crystal  space group  system  method  remark  result  experiment
InSnTe  R-3m  sheet, 2 layers  r2SCAN+rVV10  -  electron affinity (EA) 4.46 eV  -
rhombohedral SrCu (112̄0)  R3̄m, #166  6.4 Å film  DFT (PBEsol)  -  workfunction 2.93 eV  -
Ba2LaRu6Sb6  Fmmm  -  DFT (r2SCAN)  -  theoretical density 8.298 g/cm^3; nearest-neighbor distance averaged over all atoms 2.775 angstrom; a 6.342 angstrom; unit-cell parameter b 11.60 angstrom; lattice parameter c 19.05 angstrom; mean nearest-neighbour (NN) distance of barium for a coordination number of 16 3.625 angstrom  -
rhombohedral Hf₃TiTe₈  R3̄m, #166  two-dimensional (2D) nanosheet, 1 layer  r2SCAN+D3(BJ)  doubtful  density of states N(E) averaged over approximately E_F ± 0.2 eV 0.212 states/eV per atom  -
tetragonal NiFe  I4₁/amd, #141  -  BEEF-vdW  -  magnetic moment 1.67 μ_B/atom  Fe0.5Ni0.5 (alloy, Fm-3m): saturation moment per atom = 1.69 μB (experimental value quoted from Swartzendruber et al.)
orthorhombic SiS₂  Ibam, #72  Rh dopant on a Si site (Rh_Si), 6.25% Rh  DD-PBE0  -  calculated energy gap between occupied and unoccupied states 2.103 eV; net spin magnetisation per cell 1 μB; largest local spin magnetic moment μ_spin 0.515 μB  -
La2LuNbO7  Ama2  -  SevenNet-0 (machine-learned potential)  -  frequency of the highest optical mode at Γ in the computed cell 800.7 cm-1  -
Zr3TaSi2  Fmm2  neutral Si vacancy, 36-atom cell  DFT (PBEsol)  -  density of states N(E) averaged over approximately E_F ± 0.4 eV 0.554 states/eV per atom  -
monoclinic La₄GaSb (100)  C2/c, #15  12.3 Å film  r2SCAN+SOC  -  surface formation energy 1.02 J m⁻²  -
gamma-TaNO  -  Bi dopant on a Ta site (Bi_Ta) (next to 4 N and 2 O), 1 in 16  DFT (r2SCAN)  -  calculated largest gap near E_F 1.646 eV; calculated energy gap between occupied and unoccupied states 1.646 eV  undoped TaNO (C2/m): band gap = 2.03 eV (powder, optical)
orthorhombic Pb₃Sn₂Se₅  Immm, #71  -  hybrid DFT (HSE06)  -  calculated band gap 0.26 eV  -
Rh5Cu  P4/mmm  (110) surface, 7.6 Å film  DFT-LDA  -  density of states N(E) averaged over approximately E_F ± 0.2 eV 1.799 states/eV per atom  -
monoclinic Mg₂BrI₃  Pm, #6  neutral O at an interstitial site (Oᵢ), 24-atom cell, from the pure elements  r2SCAN+D4  doubtful: it includes the strain energy of another functional's geometry  defect formation enthalpy ΔH_f -0.69 eV  -
monoclinic Ca₆O₅F (010)  C2/m, #12  15.2 Å film  hybrid DFT (HSE06)  -  density of states N(E) averaged over approximately E_F ± 0.2 eV 0.091 states/eV per atom  -
Ta3W3S6SbTe5  Cm  far pair  r2SCAN+rVV10+SOC  doubtful: it includes the strain energy of another functional's geometry  energy of the pair relative to the two isolated defects -0.124 eV  -
hexagonal WC  P-6m2  La substituting for W, 1 in 18  v2-sregTM  doubtful: the average over energy may be far from the value at the Fermi level itself, and can even change the other way  density of states N(E) averaged over approximately E_F ± 0.4 eV 0.292 states/eV per atom  -
rhombohedral GeTiSe₃  R3̄, #148  -  rVV10  -  magnetic moment 0.05 μ_B/atom  -
BaSrAl4  F-43m  neutral Ba vacancy, 24-atom cell  DFT (PBEsol)  -  density of states N(E) averaged over approximately E_F ± 0.4 eV 0.539 states/eV per atom  -
rhombohedral SnZnSSe  R3m, #160  two-dimensional (2D) nanosheet, 3 layers  rSCAN  -  electron effective mass 0.50 m₀  -
Gd2S3-type Y₂O₃  -  -  DFT (PBEsol)  -  E_form -3.57 eV atom⁻¹  Y2O3 (α, Ia-3): formation enthalpy = -1905.4 kJ/mol (298 K)
tetragonal SrCo₂Ga₂ (100)  P4/nmm, #129  4.2 Å film  PBEsol+SOC  -  density of states N(E) averaged over approximately E_F ± 0.2 eV 0.803 states/eV per atom; largest local spin magnetic moment μ_spin 1.287 μB; maximum absolute local orbital moment 0.115 μB  -
ScAuGa  P63/mmc  neutral Ga-on-Sc antisite, 36-atom cell  DFT (r2SCAN)  -  mean radial displacement of the defect's first coordination shell (positive outward) -0.037 angstrom; largest host-atom relaxation distance 0.231 angstrom  -
orthorhombic Ca₂SnS₄ (100)  Pbam, #55  10.6 Å film  DFT (r2SCAN)  -  electron affinity (EA) 4.63 eV  -
trigonal TaNbN₂  P3̄m1, #164  S dopant on a N site (S_N), 12.5% S  DFT (r2SCAN)  -  a 2.968 angstrom; lattice parameter c 5.986 angstrom; mean dopant-site bond length (CN = 6) 2.372 angstrom; change in average atomic volume 5.433 %  -